DFT results

Compound & Space group & experimental value & Functional & Volume [Å³ per atom] \\
\hline
HfCr$_{2}$Al$_{5}$ & I4/mmm, tetragonal & - & r²SCAN & 15.7 \\
CdIn$_{2}$Se$_{3}$S & P1, triclinic & - & r²SCAN+rVV10 & 27.8 \\
livingstonite HgSb$_{4}$S$_{8}$ & - & volume 24.06 Å³/atom (diffraction) & r²SCAN+rVV10 & 24.1 \\
BiAlS2 & C2/c & - & r²SCAN & 22.0 \\
LaNiCu & C2/m, monoclinic & - & r²SCAN & 19.0 \\
Ni$_{6}$Cu$_{3}$Al & P2$_{1}$/m, monoclinic & - & r²SCAN & 11.0 \\
SmGdO$_{2}$S & P3m1, trigonal & - & r²SCAN & 17.4 \\
Mg3Cu2Ga4 & C2/m & - & r²SCAN & 16.8 \\